{"formula": "Cu3Si2", "sg": "No. 166", "xc": "r2SCAN", "E_form [eV/atom]": 0.1}
{"formula": "Nd5Ir3", "sg": "I4/mcm", "xc": "r2SCAN", "E_form [eV/atom]": -0.6, "measured": "Nd5Ir3 (P4/ncc): formation enthalpy -477.6 kJ/mol, or -0.6187 eV/atom (powder, direct synthesis calorimetry)"}
{"formula": "TlNiS", "sg": "I41/a", "xc": "LDA", "E_form [eV/atom]": -0.3}
{"formula": "monoclinic AgSbS2", "sg": "No. 15", "xc": "r²SCAN+rVV10", "E_form [eV/atom]": -0.3, "measured": "AgSbS2 (phase not stated): formation enthalpy -103 kJ/mol (298 K, EMF)"}
{"formula": "Sr2GeO4", "sg": "No. 33", "xc": "r2SCAN", "E_form [eV/atom]": -2.7}
{"formula": "Ho5Pt2Te2", "sg": "No. 63", "xc": "r2SCAN", "E_form [eV/atom]": -1.3}
{"formula": "LiCoSn4", "sg": "No. 140", "xc": "r²SCAN+rVV10", "E_form [eV/atom]": -0.1}
{"formula": "double perovskite Ba2ScTaO6", "sg": "Fm-3m", "xc": "r²SCAN+rVV10", "E_form [eV/atom]": -3.6}